DFT results

| compound | symmetry | system | functional | remark | result | measured |
|---|---|---|---|---|---|---|
| MgLa2SnO6 | R-3 | +0.8% uniaxial strain along [0001] | r2SCAN | without LO-TO splitting | highest optical phonon frequency at Γ 679 cm^-1 | unstrained MgLa2SnO6 (P21/c): highest zone-centre phonon 668.6 cm⁻¹ (powder, Raman) |
| C49-TiSi₂ | - | - | PET-OMAD-S (machine-learned potential) | - | lowest q = 0 optical phonon frequency ν_opt (minus sign if imaginary) 195.0 cm^-1 | - |